Simulation summary

Calculations on Pd7In (I4/mmm) with MACE-MPA-0 (machine-learned potential) yield an elastic constant C44 of 73.83 GPa, a Poisson's ratio (Hill average) of 0.352, a longitudinal speed of sound in a polycrystal of 4.248 km/s, a transverse speed of sound in a polycrystal of 2.028 km/s and an elastic Debye temperature of 269.4 K.
With hybrid DFT (HSE06), we obtain for rhombohedral K2InBiBr6 (R3, #146) a computed smallest direct gap of 1.980 eV.
With MS2, we obtain for orthorhombic HfTi2C (Cmmm, #65) a reflectance at 589 nm of 51.65 %, a refractive index at 589 nm of 2.586, an extinction coefficient at 589 nm of 2.921, a refractive index at 193 nm of 1.468 and an extinction coefficient at 193 nm of 2.117.
Calculations on rhombohedral TaSi7C3Ge5 (R3m, #160) with DFT (r2SCAN) yield a density of states within about 0.4 eV of the Fermi level of 0.170 states/eV per atom.
With OFR2, we obtain for monoclinic Ta3NbO5 (Cm, #8) (remark: doubtful: it includes the strain energy of another functional's geometry) a formation energy of -1.99 eV per atom.
With rev-vdW-DF2, we obtain for monoclinic SbAs3Se6 (P21/m, #11) a computed band gap of 0.48 eV.
With GW (G0W0 from HSE06), we obtain for orthorhombic carbon ditelluride (Pbcn, #60) a computed band gap of 2.49 eV.
Calculations on MgCo2AsP (Fmm2) (Fmm2 order) with PET-OMat-S (machine-learned potential) yield a formation energy of -0.43 eV per atom.
With BLYP, we obtain for Ba2Ir3Pt (C2/c) a density of states within about 0.4 eV of the Fermi level of 0.907 states/eV per atom.
With PET-OMat-S (machine-learned potential), we obtain for orthorhombic TiZr2C2 (Immm, #71) (+1% biaxial strain in the (001) plane) an energy relative to the unstrained cell of 3.351 meV/atom and a mean in-plane stress, positive in tension of 3.617 GPa.
Calculations on SrCd2H6 (C2/m) with LC-ωPBE yield a computed smallest direct gap of 7.526 eV.
Calculations on rhombohedral W2PtAl3 (R-3m, #166) with EAM (force field) (remark: doubtful: it relaxed to a cell whose proportions differ from the given one's by over 8%) yield a shear modulus (Hill average) of 63.68 GPa, a Young's modulus (Hill average) of 172.7 GPa, an elastic constant C11 of 283.7 GPa, an elastic constant C12 of 160.7 GPa, an elastic constant C13 of 156.4 GPa and an elastic constant C33 of 289.7 GPa.
With HSE06+BSE, we obtain for trigonal BaAgAlF6 (P312, #149) (at 6 GPa) a binding energy of the lowest direct exciton of 2.259 eV, a reflectance at 589 nm of 4.820 % and a refractive index at 589 nm of 1.563.
With DFT (r2SCAN), we obtain for Pb2Hf2ZrO8 (C2/m) a volume of 15.8 Å³ per atom.
With DFT-PBEsol, we obtain for orthorhombic TiNbW2Al12 (Pmmm, #47) a bulk modulus of 138 GPa.
With DFT (r2SCAN), we obtain for orthorhombic CsAuZnSe2 (Cmme, #67) a lattice constant a of 6.335 Å, a lattice constant b of 13.82 Å, a lattice constant c of 6.690 Å, a density of 6.274 g/cm³ and a mean distance to the nearest neighbour of 2.716 Å.
Calculations on tetragonal BaPtCdGa2 (I-4m2, #119) (-1.5% uniaxial strain along [110]) with SCAN yield a computed band gap of 0.00 eV.
With DFT-PBEsol, we obtain for trigonal Ba2NiPtSe6 (P-3m1, #164) a computed band gap of 0.00 eV.
Calculations on Zn7S3Se4 (Imm2) (+1% biaxial strain in the (001) plane, other dimensions held) with DFT (r2SCAN) yield a hole mass (harmonic mean over directions) of 0.370 m_e, an energy relative to the unstrained cell of 1.849 meV/atom and a mean in-plane stress, positive in tension of 1.501 GPa.
With DFT (r2SCAN), we obtain for Sn3Ge12Si (R3m) a lattice constant a of 4.135 Å, a lattice constant c of 80.77 Å, a density of 5.230 g/cm³, a mean distance to the nearest neighbour of 2.489 Å, a shortest distance from Si to its first shell of neighbours of 2.399 Å and a longest distance from Si to its first shell of neighbours of 2.559 Å.
Calculations on wolframite indium tantalate with DD-RSH-CAM yield a computed smallest direct gap of 6.432 eV and a median energy of the optical transitions of 10.93 eV.
Calculations on W3MoCu2Al10 (P4/mmm) (-0.5% biaxial strain in the (001) plane) with DFT-PBEsol yield a volume of 14.3 Å³ per atom.
With DFT-PBEsol, we obtain for rhombohedral Y3Co7Cu2 (R-3m, #166) a density of states within about 0.4 eV of the Fermi level of 1.109 states/eV per atom, a spin polarisation near the Fermi level of -45.78 % and a largest spin moment on one atom of 1.188 μB.
Calculations on Cd2STe (I-42d) with DFT-PBEsol yield an electron effective mass of 0.08 electron masses.
Calculations on CdH2F4 (Fddd) with DFT (r2SCAN) (remark: doubtful: two programs disagree under PBEsol) yield a hole mass (harmonic mean over directions) of 3.117 m_e.
With MEAM (force field), we obtain for CsCl-type iron monoaluminide (+1% uniaxial strain along [110]) an energy relative to the unstrained cell of 0.489 meV/atom and a uniaxial stress, positive in tension of 1.273 GPa.
With DFT (r2SCAN), we obtain for rhombohedral LaCdPS (R-3m, #166) an electron effective mass of 0.21 electron masses.
Calculations on tetragonal sodium zinc antimonide (P4/nmm, #129) (+3% biaxial strain in the (001) plane) with DFT (r2SCAN) yield a strain normal to the (001) plane of -2.013 %.
Calculations on trigonal CoAg2Cu3 (P3m1, #156) with DFT-PBEsol yield a density of states within about 0.2 eV of the Fermi level of 0.557 states/eV per atom and a largest spin moment on one atom of 1.684 μB.
With DFT-PBEsol, we obtain for triclinic iron tungstate (P-1, #2) (on the lattice of CuWO4) a density of states within about 0.4 eV of the Fermi level of 0.518 states/eV per atom, a spin polarisation near the Fermi level of -99.18 % and a largest spin moment on one atom of 3.551 μB. Experiment gives FeWO4 (P2/c) an ordered moment of 4.75 μB (for Fe, at 30 K, by neutron diffraction, on a powder).
With PET-OMat-S (machine-learned potential), we obtain for tetragonal TiAg2Al (P4/mmm, #123) (remark: without LO-TO splitting) a highest zone-center phonon of 223 cm⁻¹.
With DFT-PBEsol, we obtain for TiSiO4 (Pmmm) (-1% biaxial strain in the (001) plane) (remark: doubtful) a mean electronic relative permittivity of 5.782 and a long-wavelength refractive index (mean over directions) of 2.405.